With HSE06@PBE, we obtain for Cs<sub>3</sub>TaO<sub>8</sub> in No. 121 (biaxially strained by +1.5% in the (110) plane) a computed bandgap of 5.34 eV.

Calculations on lead zirconate titanate 50/50 in No. 123 with DFT-HSE06 yield a computed bandgap of 2.85 eV.

Calculations on PbTiO3 in R3m (on the lattice of BaTiO3) with HSEsol yield a computed bandgap of 3.54 eV.

When HfSe2 (P-3m1) is measured, the band gap is 1.13 eV (CdI2 type, indirect, optical absorption). Calculations on 1T-hafnium(IV) selenide with LDA (VWN) yield a computed bandgap of 0.15 eV.

In the lab, LaAg (Pm-3m) shows a band gap of 0 eV (a metal, no gap). Calculations on CsCl-type LaAg in No. 221 with PBE+D3 yield a computed bandgap of 0.00 eV.

With GW (G₀W₀@PBEsol), we obtain for ordered In<sub>0.25</sub>Al<sub>0.75</sub>N in No. 156 a computed bandgap of 2.46 eV.

When unstrained SrTiO3 (cubic perovskite, Pm-3m) is measured, the band gap is 3.25 eV. With GW (G₀W₀@PBE), we obtain for cubic SrTiO3 in Pm-3m (-1.6% uniaxial strain along [111]) a computed bandgap of 3.31 eV.

In experiments on unstrained GeBi4Te7 (P-3m1), the band gap is 0.21 eV (electrical resistivity). With HSE06@PBE, we obtain for GeBi4Te7 in P-3m1 (+0.5% biaxial strain in the (0001) plane) a computed bandgap of 0.61 eV.

With HSE03, we obtain for BaAg<sub>2</sub>ZrTe<sub>4</sub> in No. 35 a computed bandgap of 1.77 eV.

Calculations on MgGeO2 in P4mm with HSE06@PBE yield a computed bandgap of 2.04 eV.

With r2SCAN+rVV10, we obtain for manganese monosulfide in No. 119 a computed bandgap of 2.01 eV.

With DFT-PBE, we obtain for Hf<sub>2</sub>Zr<sub>4</sub>Ni<sub>3</sub>Pt<sub>3</sub>Ge<sub>6</sub> in No. 115 (shear strain of +1.5% between the [100] and [001] directions) a computed bandgap of 0.46 eV.